{"formula": "Mg3Zn5O8", "sg": "P3m1", "case": "P3m1 order with 12% unlike pairs", "xc": "HSE03", "theoretical direct gap Eg,dir [eV]": 2.609}
{"formula": "Cs4SnS4", "sg": "P-43m, No. 215", "case": "+2.4% biaxial strain in the (001) plane", "xc": "GGA-PBEsol", "theoretical direct gap Eg,dir [eV]": 2.237}
{"formula": "PbZnTe2", "sg": "P-6m2, No. 187", "case": "at 1.5 GPa", "xc": "PBE+D3(BJ)", "remark": "doubtful: the gap is so narrow that the bands may be crossed or inverted", "theoretical direct gap Eg,dir [eV]": 0.588}
{"formula": "rutile HfO2", "xc": "GW (G0W0 from PBEsol)", "theoretical direct gap Eg,dir [eV]": 5.649, "measured": "HfO2 (monoclinic, P21/c): smallest direct gap 5.61 eV (powder, 300 K, diffuse reflectance)"}
{"formula": "tetragonal BaTiO3", "xc": "AM05+SOC", "theoretical direct gap Eg,dir [eV]": 2.127, "measured": "smallest direct gap 3.05 eV (298 K, optical absorption)"}
{"formula": "C", "sg": "R-3, No. 148", "xc": "GW (G0W0 from PBE)", "theoretical direct gap Eg,dir [eV]": 6.039, "measured": "C (diamond, Fd-3m): smallest direct gap 7.3 eV (298 K)"}
{"formula": "4H-ZnS", "sg": "P63mc", "case": "+1.6% biaxial strain in the (0001) plane", "xc": "RPBE", "theoretical direct gap Eg,dir [eV]": 2.297, "measured": "unstrained ZnS (4H, P63mc): band gap 3.85 eV"}
{"formula": "MgZn3O4", "sg": "P3m1", "case": "+0.8% uniaxial strain along [1-100]", "xc": "LDA", "theoretical direct gap Eg,dir [eV]": 1.199, "measured": "Mg0.25Zn0.75O (alloy, wurtzite, P63mc): band gap 3.8 eV (film, 300 K, optical absorption)"}